Crystal & Symmetry & Case & Theory & Remark & Electron work function [eV] & experiment \\
\hline
TiSn$_{2}$SSe$_{5}$ & Cm & free-standing 2D crystal, 2-layer-thick film & PBE+D3(BJ) & doubtful & 5.61 & - \\
copper monoxide (CuO) & - & thin (101)-oriented layer, roughly 8 angstroms thick & r²SCAN & - & 5.46 & - \\
Ta$_{3}$CN$_{2}$ & Amm2 & (010) surface plane, 9.0 Å thick & WC & - & 4.34 & - \\
Ti$_{4}$Al$_{2}$CN & P$\bar{3}$m1 & (10$\bar{1}$0) surface plane, 5.2 Å thick & GGA-PBEsol & - & 4.26 & - \\
3R-tantalum disulphide & R3m & free-standing 2D crystal, 4-layer-thick film & DFT-LDA & - & 6.23 & TaS2 (P63/mmc): work function 5.6 eV \\
Ag$_{2}$PdO$_{2}$ & Immm & (010) surface plane, 9.1 Å thick & GGA-PBE & - & 5.10 & - \\
LiAl$_{3}$ & I4/mmm & (100) surface plane, 12.1 Å thick & r²SCAN & - & 4.14 & - \\
niobium(III) nitride (NbN) & - & thin (11$\bar{2}$0)-oriented layer, roughly 7 angstroms thick & GGA-PBEsol & - & 4.12 & - \\
Co3Mn & Pm-3m & (111) surface, 7.9 Å film & GGA-PBEsol & doubtful & 5.34 & - \\
RuAl$_{2}$ & I4/mmm & (110) surface plane, 13.3 Å thick & GGA-PBE & - & 4.24 & - \\
nickel monosilicide (NiSi) & - & thin (001)-oriented layer, roughly 11 Å in thickness, outermost Si sites occupied by Ge & GGA-PBEsol & - & 4.54 & - \\
yttrium monotelluride (YTe) & P6$_{3}$/mmc & (11$\bar{2}$0) surface plane, 6.4 Å thick & GGA-PBE & - & 3.03 & - \\
Mo$_{3}$Ge$_{2}$Si$_{4}$ & C2/m & (001) surface plane, 6.2 Å thick & GGA-PBE & - & 4.52 & - \\
elemental magnesium (Mg) & R$\bar{3}$m & (0001) surface plane, 5.2 Å thick & GGA-PBEsol & - & 3.84 & Mg (hcp, P63/mmc): work function 3.84 eV ((0001) face) \\
TiHfCN & R3m & (11-20) surface, 6.3 Å film & r²SCAN & - & 3.31 & - \\
ReSTe & F-43m & (001) surface, 10.0 Å film & GGA-PBEsol & - & 4.67 & - \\